DFT results

Q: What does DD-RSH-CAM give for phosphoric acid in Cm (P = 2 GPa)?
A: The theoretical band gap is 11.00 eV.

Q: What does hybrid DFT (HSE06) give for CsK$_{3}$S$_{2}$ in Ibam?
A: The theoretical band gap is 3.10 eV.

Q: What does HSE06+D3(BJ) give for C2H7ClN4O5 in P21/c (at 2 GPa)?
A: The theoretical band gap is 6.60 eV.

Q: What does hybrid DFT (HSE06) give for Nb$_{3}$Cr in P4/mmm?
A: The theoretical band gap is 0.00 eV.

Q: What does MS0 give for HfFe$_{2}$In in P4/mmm (constrained to the TiFe$_{2}$In lattice)?
A: The theoretical band gap is 0.00 eV.

As measured, HgO (Pnma) has a band gap of 2.19 eV (photoconductivity).
Q: What does HSE06+D3(BJ) give for montroydite (HgO) in Pnma?
A: The theoretical band gap is 2.15 eV.

Task: estimate the HSE06+D3 result for PN$_{2}$F$_{5}$ in P1.
Answer: theoretical band gap 10.13 eV

Q: What does HSE06+D3(BJ) give for TlOBr in Pmmn?
A: The theoretical band gap is 1.71 eV.

Q: What does r²SCAN+rVV10 give for CoTeCl in P-1 (constrained to the CoSeCl lattice)?
A: The theoretical band gap is 0.82 eV.

Task: estimate the DFT-LDA result for lithium cyanamide in I4/mmm (+1% biaxial strain in (001), no Poisson relaxation).
Answer: theoretical band gap 3.41 eV

Task: estimate the hybrid DFT (HSE06) result for Pb$_{2}$Si$_{5}$C in P3m1.
Answer: theoretical band gap 0.00 eV

As measured, SnO (P4/nmm) at ambient pressure has a band gap of 0.7 eV (indirect, optical absorption).
Q: What does HSE06+D3 give for tin monoxide in Cmce (P = 6 GPa)?
A: The theoretical band gap is 1.53 eV.

In experiments on CuNbO3 (C2/m), the band gap is 1.89 eV (powder, diffuse reflectance).
Task: estimate the HSE12s result for CuNbO$_{3}$ in P2$_{1}$/c.
Answer: theoretical band gap 2.02 eV

Task: estimate the hybrid DFT (HSE06) result for CrSn2 in P6222 (-0.75% biaxial strain in the (0001) plane).
Answer: theoretical band gap 0.00 eV

Task: estimate the DFT (r2SCAN) result for CsCuBr$_{2}$I in I4/mmm (constrained to the CsAgBr$_{2}$I lattice).
Answer: theoretical band gap 0.33 eV

Q: What does LAK give for TiPtCo$_{2}$Si$_{4}$ in Pm?
A: The theoretical band gap is 0.00 eV.